{"compound": "Hf2ZrCN2", "space_group": "Pm", "method": "PET-MAD-S 1.6 (machine-learned potential)", "ΔH_f [eV per atom]": -1.71}
{"compound": "intermetallic PtIr2Al6", "space_group": "Pmmm, orthorhombic", "system": "(001) in-plane biaxial strain of +0.5%", "method": "PBE", "calculated band gap E_g [eV]": 0.00}
{"compound": "TiO2 (titanium dioxide)", "space_group": "P3121, trigonal", "system": "(0001) in-plane biaxial strain of +3.6%", "method": "PBEsol", "out-of-plane strain normal to (0001) [%]": -4.880}
{"compound": "copper indium scandium oxide Cu2InScO4", "space_group": "P2/m, monoclinic", "method": "MACE-MPA-0+D3(BJ) (machine-learned potential)", "ΔH_f [eV per atom]": -1.87}
{"compound": "CdB2CGe", "space_group": "Pmn21", "method": "PBEsol", "N(E) within ~0.2 eV of E_F [states/eV per atom]": 0.189}
{"compound": "silver tin antimonide Ag12Sn3Sb", "space_group": "Pmm2, orthorhombic", "system": "uniaxial strain ∥ [001]: +1.6%", "method": "PBEsol", "V/N [Å³ per atom]": 18.3}
{"compound": "α-cristobalite silica", "method": "PBEsol", "V/N [Å³ per atom]": 14.9, "experiment": "volume = 14.36 Å³/atom (301 K, diffraction)"}
{"compound": "cubic Laves phase HfV2", "method": "PET-MAD-S 1.6 (machine-learned potential)", "V/N [Å³ per atom]": 16.3, "experiment": "volume = 16.87 Å³/atom (diffraction)"}
{"compound": "yttrium aluminum nitride YAlN2", "space_group": "P3m1, trigonal", "system": "(0001) in-plane biaxial strain of -1.6%", "method": "PET-OMAD-S (machine-learned potential)", "V/N [Å³ per atom]": 13.8}
{"compound": "intermetallic Ta3NbRu4", "space_group": "I4/mmm, tetragonal", "method": "PBE", "ΔH_f [eV per atom]": -0.29}
{"compound": "rock-salt barium selenide", "method": "AM05", "V/N [Å³ per atom]": 35.8, "experiment": "volume = 35.94 Å³/atom (diffraction)"}
{"compound": "GaAlNSb", "space_group": "R3m, rhombohedral", "method": "vdW-DF-cx", "N(E) within ~0.2 eV of E_F [states/eV per atom]": 0.244}
{"compound": "LiV2O4 spinel", "system": "(001) in-plane biaxial strain of +1.5%", "method": "CHGNet 0.3.0 (machine-learned potential)", "V/N [Å³ per atom]": 10.8, "experiment": "unstrained LiV2O4 (Fd-3m): volume = 10.00 Å³/atom (295 K, diffraction)"}
{"compound": "indium aluminum oxide InAlO3", "space_group": "P63/mmc, hexagonal", "method": "WC", "V/N [Å³ per atom]": 10.9}
{"compound": "lanthanum yttrium scandium oxide LaYSc2O6", "space_group": "P4/mmm, tetragonal", "method": "RPBE", "remark": "doubtful: it includes the strain energy of another functional's geometry", "ΔH_f [eV per atom]": -3.14}
{"compound": "SnSe2 (tin diselenide)", "space_group": "Fd-3m, cubic", "method": "LDA", "V/N [Å³ per atom]": 25.5, "experiment": "SnSe2 (P-3m1): volume = 25.73 Å³/atom (diffraction)"}
{"compound": "CdI2 (cadmium iodide)", "system": "free-standing 2D crystal, both in-plane lattice constants changed by -3%", "method": "PBEsol", "strain energy per atom [meV/atom]": 12.17, "average in-plane stress (tensile positive) [N/m]": -1.260}
{"compound": "SnGe", "space_group": "Imm2", "system": "-1% uniaxial strain along [010]", "method": "r2SCAN", "V/N [Å³ per atom]": 28.7}
{"compound": "cadmium zinc telluride CdZn4Te5", "space_group": "I-4m2, tetragonal", "system": "uniaxial strain ∥ [001]: +1%", "method": "LDA", "mean strain normal to the load axis [%]": -0.371}
{"compound": "FeGeSi", "space_group": "Fmmm, orthorhombic", "system": "(001) in-plane biaxial strain of -1.5%", "method": "PBEsol", "largest Ge–ligand distance in the first coordination shell [Å]": 3.068, "out-of-plane strain normal to (001) [%]": 0.839}
{"compound": "intermetallic MnFe2Ni9", "space_group": "Cmmm, orthorhombic", "system": "+3% biaxial strain parallel to (100), zero out-of-plane strain", "method": "PBEsol", "magnetic moment [μ_B/atom]": 1.22}
{"compound": "wurtzite lithium bromide", "system": "uniaxial strain ∥ [1-100]: -1.5%", "method": "GW (G0W0 from PBE)", "calculated E_g^dir [eV]": 7.386, "experiment": "unstrained LiBr (Fm-3m): band gap = 7.6 eV"}
{"compound": "Mo2S3Te", "space_group": "P3m1", "system": "+1.5% uniaxial strain along [0001]", "method": "PBE+D3(BJ)", "lowest optical-branch frequency at the BZ center (negative for an imaginary mode) [cm^-1]": 31.05}
{"compound": "lead zirconium hafnium oxide Pb3ZrHf2O9", "space_group": "Cmm2, orthorhombic", "method": "PBE", "CBM effective mass [m_e]": 0.34}
{"compound": "intermetallic Ta2NbWAl12", "space_group": "Pmmm, orthorhombic", "system": "external pressure of 10 GPa", "method": "PBEsol", "V/N [Å³ per atom]": 14.5}
{"compound": "SnGePCl", "system": "free-standing 2D crystal, both in-plane lattice constants changed by +2.25%", "method": "HSE03", "valence band maximum below the vacuum level [eV]": 5.79}
{"compound": "hexagonal diamond Sn", "space_group": "P63/mmc", "method": "GFN1-xTB (tight binding)", "G_Hill [GPa]": 20.98, "isotropic Young's modulus in the Voigt–Reuss–Hill (VRH) scheme [GPa]": 56.14, "c11 [GPa]": 88.89, "c12 [GPa]": 47.43, "c13 [GPa]": 37.54, "c33 [GPa]": 97.01, "experiment": "Sn (I41/amd): shear modulus = 20.8 GPa (polycrystal, rolled), Young's modulus = 44.3 GPa (298 K)"}
{"compound": "Bi4SSeTe4", "space_group": "C2/m, monoclinic", "system": "external pressure of 6 GPa", "method": "HSE06", "calculated band gap E_g [eV]": 0.16}
{"compound": "ScAlO3 (scandium aluminate)", "space_group": "R32, rhombohedral", "system": "+1.5% biaxial strain parallel to (11-20), zero out-of-plane strain", "method": "PBEsol", "strain energy per atom [meV/atom]": 6.206, "average in-plane stress (tensile positive) [GPa]": 6.653}
{"compound": "SnSi2Ge3", "space_group": "Imm2, orthorhombic", "method": "optB88-vdW", "V/N [Å³ per atom]": 24.5}
{"compound": "WVS2Te2", "space_group": "P3m1, trigonal", "method": "rVV10", "ΔH_f [eV per atom]": -0.48}
{"compound": "GeHf5N8", "space_group": "Pm, monoclinic", "method": "PBE", "remark": "doubtful: it includes the strain energy of another functional's geometry", "ΔH_f [eV per atom]": -1.23}